cesium strontium lead fluoride (Cs4SrPb3F12) (No. 229) / r2SCAN shifted to the HSE06 gap / refractive index n (λ → ∞) 1.63 / optical permittivity ε_opt 2.67 / n at 589 nm 1.66 / V-number 32 / direct absorption onset at α = 1 μm⁻¹ 4.60 eV / theoretical absorption edge offset above Eg 0.01 eV
mercury uranium iodide (HgUI6) (No. 2) / r2SCAN+rVV10 shifted to the HSE06 gap / refractive index n (λ → ∞) 2.21 / optical permittivity ε_opt 4.89 / n at 589 nm 2.38 / Δn (long-wavelength limit) 0.256 / refractive-index anisotropy at 589 nm 0.340 / direct absorption onset at α = 1 μm⁻¹ 2.31 eV
manganese tin bromide (Mn3SnBr8) (No. 166) / r2SCAN+U+rVV10 shifted to the HSE06 gap / refractive index n (λ → ∞) 2.06 / optical permittivity ε_opt 4.23 / n at 589 nm 2.13 / Δn (long-wavelength limit) 0.081 / refractive-index anisotropy at 589 nm 0.095 / V-number 19
KLiGeO3 (No. 63) / r2SCAN shifted to the HSE06 gap / refractive index n (λ → ∞) 1.71 / optical permittivity ε_opt 2.92 / n at 589 nm 1.73 / Δn (long-wavelength limit) 0.046 / refractive-index anisotropy at 589 nm 0.050 / V-number 55
NH4MgBr3 (No. 173) / r2SCAN+rVV10 shifted to the HSE06 gap / refractive index n (λ → ∞) 1.74 / optical permittivity ε_opt 3.03 / n at 589 nm 1.77 / Δn (long-wavelength limit) 0.022 / refractive-index anisotropy at 589 nm 0.025 / V-number 38
Rb2MgSiS4 (No. 70) / r2SCAN+rVV10 shifted to the HSE06 gap / refractive index n (λ → ∞) 1.90 / optical permittivity ε_opt 3.60 / n at 589 nm 1.95 / Δn (long-wavelength limit) 0.054 / refractive-index anisotropy at 589 nm 0.059 / V-number 25
NiH2I2 (No. 12) / r2SCAN+U+rVV10 shifted to the HSE06 gap / refractive index n (λ → ∞) 2.12 / optical permittivity ε_opt 4.48 / n at 589 nm 2.27 / Δn (long-wavelength limit) 0.186 / refractive-index anisotropy at 589 nm 0.282 / direct absorption onset at α = 1 μm⁻¹ 2.74 eV
potassium lithium phosphide (K2LiP) (No. 63) / r2SCAN+rVV10 shifted to the HSE06 gap / refractive index n (λ → ∞) 2.33 / optical permittivity ε_opt 5.44 / n at 589 nm 2.85 / Δn (long-wavelength limit) 0.036 / refractive-index anisotropy at 589 nm 0.010 / direct absorption onset at α = 1 μm⁻¹ 1.94 eV
Dy4N2Te3 (No. 14) / r2SCAN+rVV10 shifted to the HSE06 gap / refractive index n (λ → ∞) 2.75 / optical permittivity ε_opt 7.54 / n at 589 nm 3.04 / Δn (long-wavelength limit) 0.152 / refractive-index anisotropy at 589 nm 0.247 / direct absorption onset at α = 1 μm⁻¹ 2.58 eV
rubidium magnesium bromide (Rb4Mg3Br10) (No. 139) / r2SCAN+rVV10 shifted to the HSE06 gap / refractive index n (λ → ∞) 1.76 / optical permittivity ε_opt 3.08 / n at 589 nm 1.79 / Δn (long-wavelength limit) 0.001 / refractive-index anisotropy at 589 nm 0.002 / V-number 35
Al10Ge2O19 (No. 36) / r2SCAN shifted to the HSE06 gap / refractive index n (λ → ∞) 1.64 / optical permittivity ε_opt 2.70 / n at 589 nm 1.66 / Δn (long-wavelength limit) 0.014 / refractive-index anisotropy at 589 nm 0.015 / V-number 63
C13H19N3O5 (No. 4) / r2SCAN+rVV10 shifted to the HSE06 gap / refractive index n (λ → ∞) 1.73 / optical permittivity ε_opt 3.00 / n at 589 nm 1.77 / Δn (long-wavelength limit) 0.215 / refractive-index anisotropy at 589 nm 0.249 / V-number 23
Pb2PaMoO6 (C2/m) / r2SCAN+U shifted to the HSE06 gap / refractive index n (λ → ∞) 2.51 / optical permittivity ε_opt 6.31 / n at 589 nm 2.77 / Δn (long-wavelength limit) 0.075 / refractive-index anisotropy at 589 nm 0.175 / direct absorption onset at α = 1 μm⁻¹ 2.05 eV
nickel oxide (Ni6O7) (No. 2) / r2SCAN+U shifted to the HSE06 gap / refractive index n (λ → ∞) 2.56 / optical permittivity ε_opt 6.55 / n at 589 nm 3.20 / Δn (long-wavelength limit) 0.476 / refractive-index anisotropy at 589 nm 1.192 / direct absorption onset at α = 1 μm⁻¹ 1.98 eV
Na3AcO3 (Pm-3m) / r2SCAN shifted to the HSE06 gap / refractive index n (λ → ∞) 1.79 / optical permittivity ε_opt 3.19 / n at 589 nm 1.85 / direct absorption onset at α = 1 μm⁻¹ 1.78 eV / theoretical absorption edge offset above Eg 0.06 eV / direct absorption onset at α = 10 μm⁻¹ 3.72 eV
C12H17FN2O3 (No. 2) / r2SCAN+rVV10 shifted to the HSE06 gap / refractive index n (λ → ∞) 1.67 / optical permittivity ε_opt 2.77 / n at 589 nm 1.70 / Δn (long-wavelength limit) 0.285 / refractive-index anisotropy at 589 nm 0.333 / V-number 26
β-PbO (No. 57) / r2SCAN+rVV10 shifted to the HSE06 gap / refractive index n (λ → ∞) 2.46 / optical permittivity ε_opt 6.03 / n at 589 nm 2.62 / Δn (long-wavelength limit) 0.087 / refractive-index anisotropy at 589 nm 0.123 / V-number 11 [experiment: refractive index 2.61 (mineral optics), size of the birefringence 0.2 (massicot)]
Zr2FePdBi2 intermetallic (No. 122) / r2SCAN shifted to the HSE06 gap / refractive index n (λ → ∞) 4.38 / optical permittivity ε_opt 19.2 / n at 589 nm 5.82 / Δn (long-wavelength limit) 0.007 / refractive-index anisotropy at 589 nm 0.175 / direct absorption onset at α = 1 μm⁻¹ 1.65 eV
rubidium copper thorium selenide (RbCuThSe3) (No. 63) / r2SCAN+rVV10 shifted to the HSE06 gap / refractive index n (λ → ∞) 2.41 / optical permittivity ε_opt 5.80 / n at 589 nm 2.58 / Δn (long-wavelength limit) 0.222 / refractive-index anisotropy at 589 nm 0.295 / direct absorption onset at α = 1 μm⁻¹ 2.99 eV
C17H14N2O4 (No. 2) / r2SCAN+rVV10 shifted to the HSE06 gap / refractive index n (λ → ∞) 1.90 / optical permittivity ε_opt 3.61 / n at 589 nm 2.00 / Δn (long-wavelength limit) 0.705 / refractive-index anisotropy at 589 nm 0.880 / direct absorption onset at α = 1 μm⁻¹ 3.14 eV
Pb5Zr3Ti2O15 (Cm) / r2SCAN shifted to the HSE06 gap / refractive index n (λ → ∞) 2.36 / optical permittivity ε_opt 5.55 / n at 589 nm 2.44 / Δn (long-wavelength limit) 0.067 / refractive-index anisotropy at 589 nm 0.081 / V-number 21 [experiment: PbZr0.6Ti0.4O3 (alloy, R3m): refractive index 2.45 (film, at 800 nm, ellipsometry)]
francium thorium fluoride (Fr2ThF6) (No. 71) / r2SCAN shifted to the HSE06 gap + SOC / refractive index n (λ → ∞) 1.54 / optical permittivity ε_opt 2.36 / n at 589 nm 1.55 / Δn (long-wavelength limit) 0.008 / refractive-index anisotropy at 589 nm 0.009 / V-number 78
Rb2K2OI2 (No. 139) / r2SCAN+rVV10 shifted to the HSE06 gap / refractive index n (λ → ∞) 1.71 / optical permittivity ε_opt 2.92 / n at 589 nm 1.76 / Δn (long-wavelength limit) 0.037 / refractive-index anisotropy at 589 nm 0.049 / direct absorption onset at α = 1 μm⁻¹ 2.71 eV
RbCaScBr6 (P-31c) / r2SCAN+rVV10 shifted to the HSE06 gap / refractive index n (λ → ∞) 1.74 / optical permittivity ε_opt 3.03 / n at 589 nm 1.78 / Δn (long-wavelength limit) 0.011 / refractive-index anisotropy at 589 nm 0.012 / V-number 27